Calculations on tetragonal NbVN2 (space group P4/mmm) with PBEsol yield a lattice parameter a of 3.012 Å, a cell length c of 4.235 Å, a D_calc of 7.429 g cm⁻³ and a nearest-neighbor distance averaged over all atoms of 2.118 Å.

Calculations on monoclinic LuScTa2O8 (space group P2) (biaxially strained by -1.5% in the (001) plane) with PBEsol yield a lattice parameter a of 4.816 Å, a unit-cell parameter b of 5.593 Å, a cell length c of 5.207 Å, a D_calc of 8.415 g cm⁻³, a nearest-neighbor distance averaged over all atoms of 1.957 Å and a shortest Sc nearest-neighbour distance of 2.090 Å.

Calculations on monoclinic La2YLuO6 (space group Pm) with PBE yield a lattice parameter a of 6.225 Å, a unit-cell parameter b of 3.890 Å, a cell length c of 6.346 Å, a D_calc of 6.904 g cm⁻³, a nearest-neighbor distance averaged over all atoms of 2.250 Å and a conventional unit-cell parameter β of 93.49 degrees.

With PBE, we obtain for orthorhombic Ba2AgSi3 (space group Fddd) (uniaxial strain ε = -1.2% along [001]) a lattice parameter a of 8.662 Å, a unit-cell parameter b of 15.02 Å, a cell length c of 19.61 Å, a D_calc of 4.863 g cm⁻³, a nearest-neighbor distance averaged over all atoms of 2.772 Å and a shortest Ba nearest-neighbour distance of 3.371 Å. As measured, Ba2AgSi3 (Fddd) has a = 8.613, b = 14.927, c = 19.639 Å (diffraction, on the paper's own axes).

Calculations on anti-CdI2-type Ti2O (biaxially strained by -4.5% in the (0001) plane) with PBE yield a lattice parameter a of 2.845 Å, a cell length c of 4.960 Å, a D_calc of 5.335 g cm⁻³, a nearest-neighbor distance averaged over all atoms of 2.129 Å, a shortest O nearest-neighbour distance of 2.129 Å and a maximum distance from O to its first-shell neighbors of 2.129 Å. Experimentally, unstrained Ti2O (anti-CdI2 type, P-3m1) has a = 2.959 Å (298 K). Experimentally, unstrained Ti2O (hexagonal, P-3m1) has a density of 5 g/cm³ (X-ray density).

With PBE+U, we obtain for monoclinic Na3LiV2O6 (space group C2/c) a lattice parameter a of 5.296 Å, a unit-cell parameter b of 9.337 Å, a cell length c of 10.68 Å and a conventional unit-cell parameter β of 100.0 degrees.

With rVV10, we obtain for GeScSb3S7 (space group P3m1) (-2% uniaxial strain along [0001]) a lattice parameter a of 3.921 Å, a cell length c of 21.13 Å, a D_calc of 4.175 g cm⁻³, a nearest-neighbor distance averaged over all atoms of 2.682 Å, a shortest S nearest-neighbour distance of 2.535 Å and a maximum distance from S to its first-shell neighbors of 2.976 Å.

Calculations on orthorhombic PtPb4 (space group Ccce) with LDA yield a lattice parameter a of 6.607 Å, a unit-cell parameter b of 11.91 Å, a cell length c of 6.603 Å, a D_calc of 13.08 g cm⁻³ and a nearest-neighbor distance averaged over all atoms of 2.843 Å.

Calculations on orthorhombic Fe2PtNi (space group Cmmm) (uniaxial strain ε = -1% along [001]) with PBE yield a lattice parameter a of 5.202 Å, a unit-cell parameter b of 7.453 Å, a cell length c of 2.620 Å, a D_calc of 11.95 g cm⁻³, a nearest-neighbor distance averaged over all atoms of 2.601 Å and a shortest Ni nearest-neighbour distance of 2.601 Å.

Calculations on monoclinic Ir3AgCu4Al8 (space group Cm) (biaxially strained by +1% in the (100) plane) with PBE yield a lattice parameter a of 17.25 Å, a unit-cell parameter b of 4.259 Å, a cell length c of 7.351 Å, a D_calc of 7.800 g cm⁻³, a nearest-neighbor distance averaged over all atoms of 2.511 Å and a shortest Al nearest-neighbour distance of 2.452 Å.

Calculations on hexagonal TaSe2 (space group P63/mmc) (biaxially strained by +1.5% in the (0001) plane) with PBE+D3(BJ) yield a lattice parameter a of 3.477 Å, a cell length c of 12.62 Å, a D_calc of 8.522 g cm⁻³, a nearest-neighbor distance averaged over all atoms of 2.607 Å, a shortest Se nearest-neighbour distance of 2.607 Å and a maximum distance from Se to its first-shell neighbors of 2.607 Å. Experimentally, unstrained TaSe2 (2H, P63/mmc) has a density of 8.66 g/cm³. Experimentally, unstrained TaSe2 (P63/mmc) has a = 3.437, c = 12.8 Å (powder XRD).

Calculations on orthorhombic MoAg (space group Cmmm) with PBEsol yield a lattice parameter a of 3.403 Å, a unit-cell parameter b of 4.014 Å, a cell length c of 4.611 Å, a D_calc of 10.75 g cm⁻³, a nearest-neighbor distance averaged over all atoms of 2.631 Å and a shortest Mo nearest-neighbour distance of 2.631 Å.

Calculations on hexagonal MoAsI (space group P-6m2) with rev-vdW-DF2 yield a lattice parameter a of 3.411 Å, a cell length c of 12.88 Å, a D_calc of 7.618 g cm⁻³ and a nearest-neighbor distance averaged over all atoms of 2.682 Å.

With PBE, we obtain for hexagonal TaMo3As4 (space group P-6m2) a lattice parameter a of 6.750 Å, a cell length c of 3.383 Å, a D_calc of 9.562 g cm⁻³, a nearest-neighbor distance averaged over all atoms of 2.575 Å, a shortest Ta nearest-neighbour distance of 2.605 Å and a maximum distance from Ta to its first-shell neighbors of 2.605 Å.

Calculations on MgZnO2 (space group Pmc21) (+1% uniaxial strain along [100]) with r2SCAN yield a lattice parameter a of 3.297 Å, a unit-cell parameter b of 5.591 Å, a cell length c of 5.135 Å, a D_calc of 4.269 g cm⁻³, a nearest-neighbor distance averaged over all atoms of 1.967 Å and a shortest Mg nearest-neighbour distance of 1.963 Å.

With PBE+D3(BJ), we obtain for trigonal WMoSSe3 (space group P3m1) a lattice parameter a of 3.245 Å, a cell length c of 12.60 Å, a D_calc of 7.930 g cm⁻³ and a nearest-neighbor distance averaged over all atoms of 2.490 Å.

Calculations on orthorhombic CrPbO4 (space group Cmmm) with PBEsol yield a lattice parameter a of 6.676 Å, a unit-cell parameter b of 6.721 Å, a cell length c of 3.134 Å, a D_calc of 7.632 g cm⁻³, a nearest-neighbor distance averaged over all atoms of 1.948 Å and a shortest Pb nearest-neighbour distance of 2.136 Å. Measurements on CrPbO4 (crocoite, P21/c) find a density of 6.12 g/cm³ (artificial).

Calculations on monoclinic Y2TaNbO8 (space group C2) (uniaxial strain ε = +1.5% along [001]) with PBEsol yield a lattice parameter a of 7.006 Å, a unit-cell parameter b of 10.86 Å, a cell length c of 5.122 Å, a D_calc of 6.603 g cm⁻³, a nearest-neighbor distance averaged over all atoms of 1.958 Å and a shortest O nearest-neighbour distance of 1.852 Å.

With PBE, we obtain for monoclinic Ti4Pt3NiSi8 (space group Pm) a lattice parameter a of 5.796 Å, a unit-cell parameter b of 3.626 Å, a cell length c of 11.72 Å, a D_calc of 7.166 g cm⁻³, a nearest-neighbor distance averaged over all atoms of 2.442 Å and a conventional unit-cell parameter β of 94.12 degrees.

With PBE, we obtain for tetragonal RhPtPb4 (space group I422) a lattice parameter a of 6.945 Å, a cell length c of 5.898 Å, a D_calc of 13.16 g cm⁻³, a nearest-neighbor distance averaged over all atoms of 2.976 Å, a shortest Pb nearest-neighbour distance of 2.989 Å and a maximum distance from Pb to its first-shell neighbors of 3.717 Å.

With PBE, we obtain for cubic RuCoAl2 (space group Fm-3m) a lattice parameter a of 5.868 Å, a D_calc of 7.034 g cm⁻³ and a nearest-neighbor distance averaged over all atoms of 2.541 Å.

Calculations on rhombohedral CoV2RuO6 (space group R3) (biaxially strained by +2% in the (0001) plane) with r2SCAN yield a lattice parameter a of 5.029 Å.

Calculations on trigonal Hf3SSe5 (space group P3m1) (pressure: 4 GPa) with PBE+D3(BJ) yield a lattice parameter a of 3.624 Å, a cell length c of 17.25 Å, a D_calc of 8.147 g cm⁻³, a nearest-neighbor distance averaged over all atoms of 2.611 Å, a shortest Se nearest-neighbour distance of 2.635 Å and a maximum distance from Se to its first-shell neighbors of 2.649 Å.

With PBEsol, we obtain for FeTi2S2Se2 (space group C2/m) (at 20 GPa) a lattice parameter a of 11.98 Å, a unit-cell parameter b of 3.215 Å, a cell length c of 5.523 Å, a D_calc of 6.452 g cm⁻³, a nearest-neighbor distance averaged over all atoms of 2.251 Å and a shortest Se nearest-neighbour distance of 2.275 Å.